First-principles data

Compound  Space group  Functional  Atomic volume [Å³/atom]  measured
LaRh  Cmcm  r²SCAN+rVV10  23  -
tetragonal AuBr3Cs perovskite  -  r2SCAN  35  -
rock-salt tin telluride  -  r²SCAN0  32  volume = 31.11 Å³/atom (diffraction)
Na  Im-3m  r²SCAN+D4  38  volume = 37.98 Å³/atom (78 K, diffraction)
rock-salt manganese(II) oxide  No. 225  BLYP  11  volume = 10.96 Å³/atom (diffraction)
In3Pd2  No. 164  PBE+D3  20  -
cubic cesium lead chloride  No. 221  PBE  38  volume = 35.22 Å³/atom (diffraction)
L21 MnPd2Sn  -  PBE+D3  16  volume = 16.25 Å³/atom (diffraction)